WC run on rock salt scandium antimonide [Fm-3m, no. 225] finished: density of states within about 0.2 eV of the Fermi energy = 0.185 states/eV per atom, ⟨v_F⟩ = 6.470 10⁵ m/s, Drude plasma energy ħω_p averaged over directions = 2.834 eV, mean ρ_0 × λ over crystal directions = 41.23 10⁻¹⁶ Ω m²
r²SCAN run on Au4BiSn [R3, no. 146], pressure: 8 GPa finished: density of states within about 0.2 eV of the Fermi energy = 0.303 states/eV per atom
r²SCAN run on BIn4P3Sb2 [R3m, no. 160] finished: density of states within about 0.2 eV of the Fermi energy = 0.128 states/eV per atom
GGA-PBEsol run on Ni4Pd [R-3m, no. 166], ferromagnetic order finished: density of states within about 0.2 eV of the Fermi energy = 1.631 states/eV per atom, spin polarization near E_F = -77.71 %, maximum local spin moment = 0.736 μB
r²SCAN run on niobium ditelluride (NbTe2), 2D sheet finished: density of states within about 0.2 eV of the Fermi energy = 0.716 states/eV per atom
TPSS run on AuBe [P213] finished: density of states within about 0.2 eV of the Fermi energy = 0.235 states/eV per atom
LDA run on S2Te2WZr [P-6m2, no. 187] finished: density of states within about 0.2 eV of the Fermi energy = 0.517 states/eV per atom
PBE+D3(BJ) run on ordered K1.5Rb1.5Bi [P-6m2, no. 187] finished: density of states within about 0.2 eV of the Fermi energy = 0.061 states/eV per atom
GGA-PBEsol run on CoFeGe2 [P21, no. 4] (remark: doubtful) finished: density of states within about 0.2 eV of the Fermi energy = 0.449 states/eV per atom, spin polarization near E_F = -54.04 %
optB88-vdW run on Au [Fm-3m] finished: density of states within about 0.2 eV of the Fermi energy = 0.293 states/eV per atom, ⟨v_F⟩ = 13.19 10⁵ m/s, G_H = 18.29 GPa, Young's modulus E in the Hill approximation = 52.67 GPa, elastic stiffness coefficient c11 = 160.1 GPa, elastic stiffness coefficient c12 = 139.9 GPa; vs measured: shear modulus = 28.2 GPa (polycrystal), Young's modulus = 82.7 GPa (fcc), C11 = 187 GPa (fcc, single crystal), C12 = 157 GPa (fcc)
revPBE run on vanadium disulfide (VS2), 2D sheet, uniaxially strained in-plane by +0.75%, normal to a shortest lattice vector finished: density of states within about 0.2 eV of the Fermi energy = 0.835 states/eV per atom, energy relative to the unstrained structure = 0.474 meV per atom, σ_2D (uniaxial, tensile positive) = 0.621 N/m
GGA-PBE run on Nb2Si3C5 [R3m], -1% uniaxial strain along [0001] finished: density of states within about 0.2 eV of the Fermi energy = 0.357 states/eV per atom
GGA-PBEsol run on CoCu2Pt [P4mm, no. 99] finished: density of states within about 0.2 eV of the Fermi energy = 0.671 states/eV per atom, ⟨v_F⟩ = 3.596 10⁵ m/s, spin polarization near E_F = -41.41 %, maximum local spin moment = 1.642 μB, Drude plasma energy ħω_p averaged over directions = 5.524 eV, Drude plasma frequency for light polarized in the basal plane = 5.664 eV
GGA-PBE run on Cu6PtRh [P-6m2, no. 187] finished: density of states within about 0.2 eV of the Fermi energy = 0.590 states/eV per atom
GGA-PBEsol run on B2 BeCo finished: density of states within about 0.2 eV of the Fermi energy = 0.938 states/eV per atom, ⟨v_F⟩ = 3.543 10⁵ m/s, spin polarization near E_F = -47.73 %, maximum local spin moment = 0.352 μB, Drude plasma energy ħω_p averaged over directions = 7.102 eV, mean ρ_0 × λ over crystal directions = 4.760 10⁻¹⁶ Ω m²
GGA-PBEsol run on Pb4Sn3Ge [P-43m] finished: density of states within about 0.2 eV of the Fermi energy = 0.186 states/eV per atom
GGA-PBEsol run on Nb2Si5Ta2W [R-3m, no. 166] finished: density of states within about 0.2 eV of the Fermi energy = 0.631 states/eV per atom
GGA-PBEsol run on Mo2CoNi [P4/mmm] (remark: doubtful) finished: density of states within about 0.2 eV of the Fermi energy = 1.457 states/eV per atom, ⟨v_F⟩ = 2.555 10⁵ m/s
GGA-PBEsol run on Ir2Cu3Al3 [P-6m2] finished: density of states within about 0.2 eV of the Fermi energy = 0.404 states/eV per atom
PBE+SOC run on AuCu3-type LuPd3 finished: density of states within about 0.2 eV of the Fermi energy = 0.570 states/eV per atom, ⟨v_F⟩ = 4.068 10⁵ m/s
WC run on Co5Cu [P-3m1, no. 164] finished: density of states within about 0.2 eV of the Fermi energy = 1.065 states/eV per atom, spin polarization near E_F = -68.92 %, maximum local spin moment = 1.696 μB
WC run on CoO6Pb2Te [Fm-3m, no. 225] (remark: not the ground state) finished: density of states within about 0.2 eV of the Fermi energy = 0.650 states/eV per atom, spin polarization near E_F = -99.53 %, maximum local spin moment = 2.541 μB; vs measured: CoO6Pb2Te (monoclinic ordered double perovskite, P21/c): ordered moment = 2.43 μB (for Co, 5 K, neutron powder diffraction)
LAK run on CHfNTa [R3m, no. 160], lattice fixed to that of TaNbCN finished: density of states within about 0.2 eV of the Fermi energy = 0.284 states/eV per atom, ⟨v_F⟩ = 7.854 10⁵ m/s
WC+SOC run on Co6TaV [P-6m2, no. 187], pressure: 12 GPa finished: density of states within about 0.2 eV of the Fermi energy = 0.857 states/eV per atom
GGA-PBEsol run on TaW7 [C2/m, no. 12], ε_biax = -1.5% in the (001) plane finished: density of states within about 0.2 eV of the Fermi energy = 0.395 states/eV per atom, energy relative to the unstrained structure = 12.36 meV per atom, average in-plane normal stress (+ tensile, − compressive) = -8.026 GPa
LDA run on Ir [Fd-3m] finished: density of states within about 0.2 eV of the Fermi energy = 1.671 states/eV per atom
r2SCAN+D3(BJ) run on WReS4 [Cm], +3% biaxial strain in the (100) plane (remark: doubtful: the average over energy may be far from the value at the Fermi level itself, and can even change the other way) finished: density of states within about 0.2 eV of the Fermi energy = 0.421 states/eV per atom
LDA run on CoOsSb4 [P2/m, no. 10], ε_biax = +2% in the (001) plane, all other strains zero (remark: doubtful) finished: density of states within about 0.2 eV of the Fermi energy = 0.214 states/eV per atom
GGA-PBEsol run on Sr2Fe2OS2F2 [I4/mmm] finished: density of states within about 0.2 eV of the Fermi energy = 0.521 states/eV per atom, spin polarization near E_F = -28.23 %, maximum local spin moment = 2.913 μB; vs measured: ordered moment = 3.3 μB (for Fe, give or take 0.1, taking the structure to be a non-collinear two-k one, at 12 to 20 K, by neutron diffraction, on a powder)
GGA-PBE run on Au3Ni3Sn2 [Pm, no. 6], ε_biax = -0.5% in the (001) plane (remark: doubtful: the average over energy may be far from the value at the Fermi level itself, and can even change the other way) finished: density of states within about 0.2 eV of the Fermi energy = 0.571 states/eV per atom
GGA-PBE run on MoRu [P-6m2, no. 187], ε_biax = -2.4% in the (0001) plane finished: density of states within about 0.2 eV of the Fermi energy = 0.825 states/eV per atom, ⟨v_F⟩ = 5.597 10⁵ m/s, energy relative to the unstrained structure = 32.65 meV per atom, average in-plane normal stress (+ tensile, − compressive) = -15.60 GPa
r²SCAN run on Ge2NiPd [Pmn21, no. 31] finished: density of states within about 0.2 eV of the Fermi energy = 0.267 states/eV per atom